Simulation summary

compound & space group & case & functional & calculated band gap [eV] & measured \\
\hline
Ge2NiCl6 & P-3 & - & r2SCAN+SOC & 1.86 & - \\
zirconium disulphide & Pca21 & - & HISS+SOC & 2.10 & ZrS2 (1T, P-3m1): band gap = 1.7 eV \\
In2Al3GaAs4P2 & Cm & at 4 GPa & DD-RSH-CAM & 1.49 & - \\
ordered K0.75Rb0.25Br & Cmmm & - & DD-RSH-CAM & 7.71 & - \\